KAlTi2O6 (010) (No. 15), 11.4 Å thin film
functional: HSE06
theoretical band gap: 4.22 eV

AgIn5Se8 (No. 111)
functional: evGW0@r2SCAN
theoretical band gap: 1.21 eV
expt.: band gap 1.1 eV (polycrystal, UV-vis absorption edge)